First-principles data

formula	space group	system	theory	remark	result	experiment
rhombohedral AlGaNP	R3m	-	PET-MAD-S 1.6 (machine-learned potential)	-	elastic tensor component C44 46.08 GPa	-
Pt3RuGe2Si2	Pm	-	MACE-MPA-0 (machine-learned potential)	-	B_0 179 GPa	-
monoclinic Pb₃PtSe₂Te₂	Pm	-	r2SCANh	-	computed energy band gap 0.57 eV	-
Sn2PbSi	R3m	-	GGA-PBE	without LO-TO splitting	highest phonon wavenumber at q = 0 (without LO–TO splitting) 279 cm-1	-
hexagonal Co₃HfP₂	P6/mmm	-	DFT-LDA	-	density of electronic states g(E) within roughly 0.2 eV on either side of the Fermi level 0.954 states/eV per atom; spin polarization P close to the Fermi level 18.11 %; maximum site-projected spin moment 0.203 μB	-
rock-salt InN	Fm-3m	-0.75% uniaxial strain along [001]	DFT-LDA	-	atomic volume 12.1 Å3/atom	unstrained InN (P63mc): volume = 15.39 Å³/atom (diffraction)
rutile-type RuO₂	-	+0.5% [001] uniaxial strain	PW91	-	density of electronic states g(E) within roughly 0.2 eV on either side of the Fermi level 0.579 states/eV per atom; strain energy E_s 0.308 meV per atom; σ_uniaxial (tensile > 0) 1.988 GPa	-
orthorhombic Fe₃Mo₃ZrSi₆	Cmm2	under 20 GPa pressure	SevenNet-0 (machine-learned potential)	not the ground state	atomic volume 12.8 Å3/atom	-
2H-GaSb	-	+1.2% [112̄0] uniaxial strain	r²SCAN	-	atomic volume 29.0 Å3/atom	-
LaLuO3	P21/m	+2.4% biaxial strain in the (100) plane, other dimensions held	GGA-PBEsol	-	strain energy E_s 15.54 meV per atom; average in-plane normal stress (+ tensile, − compressive) 7.167 GPa	-
monoclinic Ag₂Na₃Cl₅	C2/m	-	WC	-	computed energy band gap 2.34 eV	-
phenacite-type Ge₃N₄	-	-3.6% (0001) biaxial strain	GGA-PBEsol	-	strain along the (0001) plane normal 2.027 %	-
tetragonal Cu₂NCl	P4₂	-	GGA-PBE	-	density of electronic states g(E) within roughly 0.4 eV on either side of the Fermi level 0.606 states/eV per atom; spin polarization P close to the Fermi level 24.91 %; maximum site-projected spin moment 0.365 μB	-
VMoN2	P-6m2	-	GGA-PBE	doubtful: it includes the strain energy of another functional's geometry	formation energy per atom -0.70 eV/atom	-
orthorhombic Mo₂Nb₃CN₄	Amm2	+0.75% (001) biaxial strain	GGA-PBE	-	longest Mo bond length in the first coordination shell 2.224 angstrom; strain along the (001) plane normal -0.404 %	-
Pt	Fm-3m	-	r²SCAN	-	B_0 272 GPa	bulk modulus = 282.7 GPa (fcc, 298 K, derived from single-crystal elastic constants)
tetragonal ZnCd₂S₂Se	I4̄m2	+1% (001) biaxial strain	r²SCAN	without LO-TO splitting	highest phonon wavenumber at q = 0 (without LO–TO splitting) 293 cm-1	-
trigonal Sn₄GeSe₁₀	P3̄m1	-	optB88-vdW	-	atomic volume 26.7 Å3/atom	-
SnSi3Ge4	Pm	-	SCAN	doubtful: it includes the strain energy of another functional's geometry	energy per atom referenced to the Cm-ordered phase with 42% unlike pairs -5.932 meV per atom	-
rhombohedral PbAs₂Se₂Te₂	R3̄m	-	HSE	-	computed minimum direct band gap 0.552 eV	-
FePdNi2	R3m	-1% uniaxial strain along [0001]	r²SCAN	-	density of electronic states g(E) within roughly 0.2 eV on either side of the Fermi level 0.983 states/eV per atom; Fermi velocity averaged over the Fermi surface 3.211 10⁵ m/s; spin polarization P close to the Fermi level -71.57 %; maximum site-projected spin moment 3.043 μB; strain energy E_s 1.183 meV per atom; σ_uniaxial (tensile > 0) -2.753 GPa	-
monoclinic SnHfZn₄O₈	P2/m	-	MACE-MPA-0 (machine-learned potential)	-	lowest ω_opt(Γ) (< 0 if imaginary) 47.83 cm-1	-
monoclinic Co₃RhRu₂Ta₂	C2/m	-	GGA-PBE	-	density of electronic states g(E) within roughly 0.2 eV on either side of the Fermi level 0.975 states/eV per atom	-
rutile SnO₂	P4₂/mnm	-	HSE	-	computed energy band gap 2.36 eV	band gap = 3.8 eV (rutile, powder, UV-vis-NIR diffuse reflectance)